Task: estimate the r2SCAN result for Ag3Cu2PdSn2 (R3m).
Answer: density of states within about 0.2 eV of the Fermi energy 0.276 states/eV per atom

Q: What does r2SCAN give for Ga₃AlAs₃Sb (Cm) (under uniaxial strain of -1.6% in the [001] direction)?
A: The maximum first-shell bond length around arsenic is 2.488 Å and the average lateral strain is 0.375 %.

Q: What does SevenNet-0+D3(BJ) (machine-learned potential) give for Mo₄Se₇Te (Pm) (ε_biax = +4.5% in the (001) plane)?
A: The volume per atom is 21.8 Å3/atom.

Task: estimate the PBEsol result for MgSn₂ZnO₄ (P3m1) (lattice fixed to that of MgCd₂ZnO₄).
Answer: mean nearest-neighbour (NN) spacing 2.018 Å and average Sn-site bond length (4 nearest neighbors) 2.257 Å

Task: estimate the MACE-MPA-0 (machine-learned potential) result for ZnCdGaSc₃O₈ (R3m).
Answer: elastic stiffness c44 47.71 GPa, polycrystalline Poisson's ratio ν (Hill average) 0.332, polycrystalline P-wave velocity 6.799 km/s, transverse elastic wave velocity in the polycrystal 3.408 km/s and Debye characteristic temperature from elastic data 490.9 K

Task: estimate the PBE result for hafnium germanate (Cmmm) (+3.6% [001]/[100] shear strain).
Answer: E(ε) − E(0) 6.835 meV per atom and shearing stress (τ) 5.310 GPa

Q: What does PBEsol give for silicon (C2/m)?
A: The cell parameter a is 13.82 Å, the length of lattice vector b is 3.846 Å, the c-axis length is 6.333 Å, the mass density is 2.232 g cm⁻³, the mean nearest-neighbour (NN) spacing is 2.339 Å and the β (conventional cell) is 96.75 degrees.
When Si (diamond, Fd-3m) is measured, the density is 2.3296 g/cm³ (298 K, X-ray density).

Q: What does PBE+D3(BJ) give for tetraindium tritelluride (R-3m)?
A: The volume per atom is 29.9 Å3/atom.
When In4Te3 (Pnnm) is measured, the volume is 31.62 Å³/atom (diffraction).

Q: What does PBE give for HfTiV₂O₈ (Cmm2) (under uniaxial strain of +1.2% in the [100] direction)?
A: The maximum first-shell bond length around vanadium is 2.090 Å and the average lateral strain is -0.349 %.

Task: estimate the PBE result for PtNiSi₂ (P2₁) (ε_biax = +2% in the (001) plane) (remark: doubtful).
Answer: E(ε) − E(0) 5.612 meV per atom

Q: What does PET-OMat-S (machine-learned potential) give for RuSnS4 (Cmmm)?
A: The volume per atom is 20.9 Å3/atom.

Task: estimate the r2SCAN result for ReGe₂ (C2/m).
Answer: volume per atom 16.1 Å3/atom

Q: What does PBE give for an atomically thin sheet of HfSnS₂Se₂ (biaxially strained in plane by -1.5%)?
A: The mean nearest-neighbour (NN) spacing is 2.579 Å, the z_max − z_min of the atomic positions is 3.135 Å, the shortest S–X distance (X in the first shell) is 2.495 Å and the maximum first-shell bond length around sulfur is 2.778 Å.

Q: What does PBEsol give for rock-salt cesium chloride (remark: without LO-TO splitting)?
A: The maximum zone-center phonon frequency (no LO-TO splitting) is 98 cm⁻¹.
In experiments on CsCl (Pm-3m), the highest zone-centre phonon is 101 cm⁻¹ (film, far-infrared transmission).

Q: What does PW91 give for Ga₂AlSb₃ (I-4m2)?
A: The Voigt–Reuss–Hill shear modulus is 28.89 GPa, the Hill-averaged Young's modulus is 71.72 GPa, the elastic stiffness c11 is 89.10 GPa, the elastic stiffness c12 is 16.36 GPa, the elastic stiffness c13 is 32.84 GPa and the elastic stiffness c33 is 73.89 GPa.

Task: estimate the PBEsol result for TiVN2 (Pmm2) (+2% biaxial strain in the (010) plane).
Answer: volume per atom 9.3 Å3/atom